formula & symmetry & system & method & volume [Å³/atom] & experiment \\
\hline
VAg$_{4}$O$_{4}$ & I-4, #82 & biaxial ε$_{∥}$ = -0.5%, (100) plane & DFT-PBE & 15.5 & - \\
MoTiN$_{2}$ & R-3m, #166 & pressure: 6 GPa & PET-OMAD-S (machine-learned potential) & 9.4 & - \\
CsCl-type RuSi & Pm-3m & -1.5% uniaxial strain along [001] & DFT-PBEsol & 12.3 & - \\
GeBiSbTe4 & P2, no. 3 & +2.4% biaxial strain in the (001) plane & SevenNet-l3i5 (machine-learned potential) & 34.7 & - \\
NbSi$_{2}$C$_{3}$ & P3m1, #156 & - & r²SCAN+rVV10 & 10.9 & - \\
BiAuCuPd & F-43m, #216 & pressure: 5 GPa & DFT-PBE & 17.6 & - \\
Y$_{2}$MgO$_{4}$ & I4/mmm, #139 & - & DFT-r2SCAN & 11.9 & - \\
B$_{8}$N$_{7}$P & Pm, #6 & -1.6% strain applied along the [010] axis & DFT-PBEsol & 6.5 & - \\
SnSiGe2 & Fmm2 & - & PET-OMAD-S (machine-learned potential) & 26.2 & - \\
BBiO$_{4}$ & I-4, #82 & - & DFT-PBEsol & 13.8 & - \\
fluorite-type SnO$_{2}$ & Fm-3m, #225 & - & r²SCAN+rVV10 & 10.7 & SnO2 (P42/mnm): volume = 11.97 Å³/atom (diffraction) \\
Ru$_{3}$Mo$_{3}$P$_{2}$ & Pm, #6 & pressure: 4 GPa & DFT (LDA) & 13.6 & - \\